First-principles data

1. 1T-tin(IV) sulfide: PBE+D3 lattice constant a 3.669 Å, lattice constant c 5.806 Å [experiment: a = 3.649, c = 5.902 Å (single crystal, grown by chlorine vapor transport, 730-680 C, X-ray diffraction)]
2. Na3VB6O13 in P212121: DFT-PBE (remark: it relaxed far from the starting structure) lattice constant a 7.775 Å, lattice constant b 10.346 Å, lattice constant c 12.883 Å [experiment: a = 7.736, b = 10.188, c = 12.57 Å (273 K, diffraction, on the paper's own axes)]